When LaGa2 [P6/mmm, #191] is calculated with DFT (r2SCAN), the cell volume per atom is 23.9 Å³ per atom. Experimentally, it has a volume of 23.72 Å³/atom (293 K, diffraction).

When Ti3Nb3Sn2 [R32] is calculated with DFT (r2SCAN), the calculated density is 7.48 g/cc, the decomposition energy ΔEd (compound minus competing phases) is 44 meV/atom, the cohesive energy is 5.24 eV/atom and the density of states at the Fermi level is 1.25 per eV per atom.

We ran r2SCAN+rVV10 on AcFeN2 [P4/nmm, #129] and found that its total magnetic moment per atom is 0.00 μB/atom.

When the Ba4Pd(102) surface [P2/m, #10] is calculated with DFT (r2SCAN), the WF is 2.31 eV.

When the H interstitial (H(i)) in CaAgIn4 [Cmcm, #63] is calculated with revTPSS, the total magnetic moment of the cell with one extra H atom relative to the pristine cell is 0.00 Bohr magnetons.

When Mo24Si7P [Im-3, #204] is calculated with DFT (r2SCAN), the formation enthalpy is -0.31 eV/atom.

When the (110) surface of RbAlTe2 [I4/mcm] is calculated with r2SCAN+rVV10 (remark: may be polar), the surface energy σ is 0.86 J/m².

When BaGa2SiSe6 [P1] is calculated with r2SCAN+U ΔSCF, scaled to measurement, the estimated lowest 4f→5d absorption energy of Ce³⁺ is 3.03 eV.

When the H interstitial (H(i)) in Ag3Ge5P6 [I-43m, #217] is calculated with the study of a defect in HSE06 (with r2SCAN's lattice and size correction), the acceptor transition level of the defect above the valence band maximum (HSE06) is 0.89 eV and the formation energy of interstitial H⁺ at the valence band maximum (HSE06, relative to H2 gas) is 0.89 eV.

When PbGa2O5 [Cmcm, #63] is calculated with DFT (r2SCAN), the formation enthalpy is -1.57 eV/atom.

When the CaF2-type cobalt disilicide(110) surface (NM calculation) is calculated with DFT (r2SCAN), the surface energy σ is 1.97 J/m².

We ran DFT (r2SCAN) on the Tm5MgIn3(11-22) surface [P63/mcm, #193] and found that its surface energy σ is 1.19 J/m².